Simulation summary

HSE06 predicts that α-CoV2O6 in C2/m, no. 12 has a computed band gap of 3.0 eV. an optimally tuned hybrid with spin-orbit coupling predicts that K2AuAsS4 in P21/m has a computed band gap of 2.6 eV. r2SCAN+rVV10 gives TiPt8 in I4/mmm, no. 139 a computed band gap of 0.0 eV. HSE06 gives Tl2Zn3F8 in C2/m, no. 12 a computed band gap of 5.1 eV. r²SCAN gives Ga2AlP3 in I-4m2, no. 119 a computed band gap of 1.9 eV. r2SCAN+rVV10 predicts that InSe in R-3m, no. 166 has a computed band gap of 0.8 eV. Experiment gives InSe (ε and β) a band gap of 1.25 eV (298 K, direct, approximate). HSE06 gives K24Ag7InF48 in P-1, no. 2 a computed band gap of 2.8 eV. HSE06 gives Ga4SnSb2Te in I-4, no. 82 a computed band gap of 0.6 eV. HSE06 gives Sc3InS6 in R3, no. 146 a computed band gap of 2.4 eV. HSE06 gives CdInSbTe in R3m, no. 160 a computed band gap of 0.8 eV. G0W0 with spin-orbit coupling predicts that RbV3O8 in P21/m has a computed band gap of 3.6 eV. HSE06 predicts that Na3AlSe3 in P21/c, no. 14 has a computed band gap of 3.5 eV. HSE06 gives CdSb-type ZnAs a computed band gap of 0.9 eV. Experiment gives ZnAs (Pbca) a band gap of 0.9 eV (diffuse reflectance). HSE06 predicts that CuIn31Te16S32 in Cm, no. 8 has a computed band gap of 0.7 eV. r2SCANh predicts that In2GeSe4 in I222, no. 23 has a computed band gap of 2.0 eV. HSE06 predicts that BaIn2O4 in P6322, no. 182 has a computed band gap of 2.8 eV. Measurements on BaIn2O4 (monoclinic, P21/c) find a band gap of 2.8 eV (powder, diffuse reflectance). HSE06 predicts that CaSb4Te7 in P-3m1, no. 164 has a computed band gap of 0.5 eV. r²SCAN predicts that Pd72PtSi23 in P1, no. 1 has a computed band gap of 0.0 eV. an optimally tuned hybrid with spin-orbit coupling predicts that PbZnIn2O6 in R3, no. 146 has a computed band gap of 2.1 eV. an optimally tuned hybrid with spin-orbit coupling gives MgSeO4 in Cmcm, no. 63 a computed band gap of 7.0 eV. PBEsol predicts that Gd3Pd5 in Cmcm, no. 63 has a computed band gap of 0.0 eV. r²SCAN predicts that Mg2GeO4 in I4/mmm, no. 139 has a computed band gap of 3.5 eV. When Mg2GeO4 (spinel, Fd-3m) is measured, the optical gap is 5.1 eV (film, spectroscopic ellipsometry). HSE06 predicts that Zr3GeO8 in I-42m, no. 121 has a computed band gap of 5.7 eV. HSE06 gives CaCd2As2 in P-3m1, no. 164 a computed band gap of 1.0 eV.